Simulation summary

crystal; space group; system; functional; remark; result; lab value
K2GeCl6; I4/m; neutral H interstitial, 36-atom cell; DFT (r2SCAN); -; "total magnetic moment per cell 1.001 μ_B; maximum local spin moment 0.277 μ_B"; -
Al1 Ru2 Ti1; P4/mmm; neutral Al on the Ti site, 32-atom host supercell; DFT (PBEsol); -; near-Fermi-level density of states (DOS, window half-width ≈ 0.4 eV) 0.653 states/eV per atom; -
Cu2B2S2TeSe; C2; -; r2SCAN+D3(BJ); doubtful: it includes the strain energy of another functional's geometry; alloy formation enthalpy from the I212121 parent compounds CuBSSe and CuBSTe 9.558 meV atom⁻¹; -
Re1 S1 Te1; P-1; two-dimensional (2D) nanosheet, 3 monolayers; HSEsol; -; calculated direct band gap 1.534 eV; -
Ca1 In4 Mn1 Se8; R3m; -; DFT (r2SCAN); -; "near-Fermi-level density of states (DOS, window half-width ≈ 0.4 eV) 0.117 states/eV per atom; spin polarization ratio near the Fermi energy 91.48 %; maximum local spin moment 4.491 μ_B"; -
In4 La1 Rh3; Im-3m; -; LDA+SOC; -; near-Fermi-level density of states (DOS, window half-width ≈ 0.4 eV) 1.174 states/eV per atom; -
arsenic selenide (As2Se3); C2/m; Ga incorporated on the As sublattice (3-fold site), 1 in every 12 substituted; r2SCAN+rVV10; -; "unit-cell parameter a 13.71 angstrom; lattice parameter b 3.733 angstrom; c lattice constant 9.607 angstrom; mean dopant-site bond length (CN = 3) 2.445 angstrom; relative variation of the volume per atom 1.162 %"; -
niobium monosulfide (NbS); P-3m1; Ag incorporated on the Nb sublattice, 1 in every 18 substituted; hybrid DFT (HSE06); -; near-Fermi-level density of states (DOS, window half-width ≈ 0.4 eV) 0.439 states/eV per atom; -
La6 Rh1 Sn2; P-62m; (10-10)-oriented surface, 22.0 Å thick layer; DFT (PBEsol); -; near-Fermi-level density of states (DOS, window half-width ≈ 0.2 eV) 1.121 states/eV per atom; -
Ag1 Si1 Sr1; I-4m2; Pd incorporated on the Ag sublattice, 1 in every 10 substituted; DFT (r2SCAN); -; near-Fermi-level density of states (DOS, window half-width ≈ 0.4 eV) 0.520 states/eV per atom; -
hexagonal germania; -; -; MACE-MPA-0 (machine-learned potential); -; formation energy from the elements -1.79 eV per atom; formation enthalpy = -550 kJ/mol (298 K, thermochemical tables)
B1 Ba2 Ir2 Sn2; C2/m; Pb incorporated on the Sn sublattice, 1 in every 8 substituted; DFT (PBEsol); -; near-Fermi-level density of states (DOS, window half-width ≈ 0.4 eV) 0.436 states/eV per atom; -
N1 Ti4; Cmmm; -; r2SCAN-L; doubtful: it includes the strain energy of another functional's geometry; formation energy from the elements -0.82 eV per atom; -
Ca3 Cu1 Pt3; Cmcm; Au incorporated on the Cu sublattice, 1 in every 6 substituted; optPBE-vdW; doubtful: it includes the strain energy of another functional's geometry; substitution energy E_sub -0.37 eV; -
black phosphorus; Cmce; Br substitutional, 1 in every 24 substituted; r2SCAN+D3(BJ); -; substitution energy E_sub 2.21 eV; -
Ag3 Sn1 Sr2 Zn4; C222; -; DFT (PBEsol); -; near-Fermi-level density of states (DOS, window half-width ≈ 0.4 eV) 0.449 states/eV per atom; -